Computed values

Si₃H, two-dimensional crystal, F substitution at the outermost H sites by DFT (PBE) -> ionization energy 6.63 eV
Mg₃ZnSe₄ (11-20) surface (R-3m), 9.6-Å-thick slab by PBE+D3(BJ) -> computed bandgap 0.76 eV
In₂BAs₃ (P3m1), neutral As vacancy (VAs) (next to 1 B), +3% biaxial epitaxial strain on (0001) (ordered-phase indexing), 24-atom simulation cell by PBE+D3(BJ) -> electronic density of states near the Fermi level (within about 0.4 eV) 0.208 states/eV per atom
gamma′-Cu₃Al by DFT (r2SCAN) -> volume 12.1 Å^3/atom
GeSi2C2Sn (P3m1), N substituting for C (next to 1 Si), 25% N by DFT (PBE) (remark: doubtful) -> electronic density of states near the Fermi level (within about 0.4 eV) 0.143 states/eV per atom
2H β-gallium selenide, two-dimensional crystal, 3 monolayers by HSE06@PBE -> computed bandgap 1.97 eV [experiment: GaSe (P63/mmc): band gap 3.5 eV (film, doped, 1 layer, 77 K, scanning tunnelling spectroscopy)]
SnPt₂Se₆ (R-3) by PBE+D3(BJ) -> electronic density of states near the Fermi level (within about 0.4 eV) 0.176 states/eV per atom
CdMgS2 (P3m1) by DFT (PBE) -> a-axis length 4.123 Å, c 6.672 Å